compound & symmetry & case & method & remark & result & lab value \\
\hline
Pb$_{2}$Te$_{3}$ & #15 & - & HSE06 & doubtful: it includes the strain energy of another functional's geometry & E$_{f}$ -0.3 eV per atom & - \\
GdPd$_{2}$P$_{2}$ & #139 & - & PBEsol & - & calculated electronic band gap 0.0 eV & - \\
AuZn2Ag & P4/mmm & - & r²SCAN & - & average volume per atom 16 Å^3/atom & AuZn2Ag (Fm-3m): volume 15.60 Å³/atom (diffraction) \\
C2I4O2Pt2 & C2/c & at 2 GPa & optB88-vdW & - & average volume per atom 26 Å^3/atom & - \\
NbSBr$_{2}$ & #5 & - & HSE06+D3 & - & calculated smallest direct gap 1.787 eV & - \\
YLuC$_{3}$N$_{6}$ & #8 & - & HSE06 & - & threshold energy for strong absorption (10 per micrometer) 4.981 eV; power reflection coefficient at 589 nm 13.10 %; real refractive index (589 nm) 2.134; extinction coefficient at 589 nm 0.000; real refractive index (193 nm) 2.536; extinction coefficient at 193 nm 1.093 & - \\
Hf$_{2}$TeOH$_{2}$Br$_{2}$ & #6 & - & evGW0@PBEsol & - & calculated electronic band gap 2.3 eV & - \\
C$_{6}$H$_{6}$INO & #4 & at 1.5 GPa & rVV10 & doubtful: the cell may not be fully relaxed & electron band mass 4.06 mₑ & - \\
BaCuTe$_{2}$ & #129 & - & PET-MAD-S 1.6 (machine-learned potential) & - & elastic stiffness coefficient c$_{44}$ 12.03 GPa; Hill-averaged Poisson ratio 0.356; polycrystalline longitudinal elastic wave velocity v$_{l}$ 3.001 km s⁻¹; aggregate shear-wave velocity V$_{S}$ 1.417 km s⁻¹; Debye temperature from elastic wave velocities 151.5 K & - \\
ZrCr3Al2C2 & P3m1 & - & HSE06 & - & lowest zone-centre optic mode frequency (negative when imaginary) 101.8 cm^-1 & - \\
K$_{2}$TeI$_{6}$ & #148 & - & PET-MAD-S 1.6+D3(BJ) (machine-learned potential) & - & E$_{f}$ -1.1 eV per atom & - \\
CoPt$_{7}$ & #225 & - & SevenNet-0 (machine-learned potential) & without LO-TO splitting & top zone-centre optical mode 140 cm^-1 & - \\
Pb2CuO2Cl2 & I4/mmm & - & rev-vdW-DF2 & - & average volume per atom 18 Å^3/atom & - \\
wurtzite BeO & #186 & -2.4% uniaxial strain along [1-100] & r²SCAN+rVV10 & - & electron band mass 0.59 mₑ & - \\
Pd$_{4}$Ag$_{2}$ZnGa & #123 & on the lattice of Pd4Ag2ZnHg & WC & - & electronic density of states near the Fermi level (within about 0.2 eV) 0.301 states/eV per atom & - \\
Ga3AlTeSe3 & P3m1 & +0.5% biaxial strain in the (0001) plane & HSE06+D3 & - & average volume per atom 27 Å^3/atom & - \\